First-principles data

In3PAs2 in #44, (100) face, 4.3-Å-thick slab / HSE / calculated smallest direct gap: 2.318 eV; vs measured: bulk In3PAs2 (alloy, F-43m): band gap 0.7 eV (0 K, transmission edge and photoluminescence)